First-principles data

| compound | space group | experimental value | method | calculated bandgap energy [eV] |
|---|---|---|---|---|
| Ga1 Ge1 Se1 | P3m1 | - | HSE06 with spin-orbit coupling | 0.99 |
| IrPd4ZnGe | P4/mmm | - | r²SCAN | 0.00 |
| Al1 Mg1 O4 Sc1 | Imma | - | r²SCAN | 4.85 |
| N2 O1 Sn1 Zn2 | I-4m2 | - | DD-r2SCANH with spin-orbit coupling | 1.58 |
| sodium orthoniobate | C2/m | - | r2SCAN+rVV10 | 4.52 |
| cadmium diphosphide | I4₁22 | CdP2 (P43212): band gap = 2.02 eV (single crystal, 293 K) | r2SCANh | 1.49 |
| PtSnSb2 | Immm | - | HSE | 0.00 |
| O6 Pd3 Te1 | R-3 | - | HSE | 0.79 |
| ordered AlSb₀.₅As₀.₅ | I-42d | - | HSE | 1.83 |
| Al4 Ca1 La1 Si4 | P-3m1 | - | r²SCAN | 0.00 |
| yttrium tungstate | C2/c | - | r2SCAN0 | 7.15 |
| orthorhombic dicalcium stannide | - | band gap = 0.9 eV (PbCl2 type) | r²SCAN | 0.31 |
| O8 Si1 Te2 | P2/c | - | HSE | 3.24 |
| Al1 Ge5 Na1 | P1 | - | HSE | 0.80 |
| germanium arsenide | Pnnm | GeAs (monoclinic layered, C2/m): band gap = 0.8 eV (single crystal, 77 K, scanning tunnelling spectroscopy) | HSE | 1.28 |
| As10 Cs3 In13 | R3m | - | HSE | 0.60 |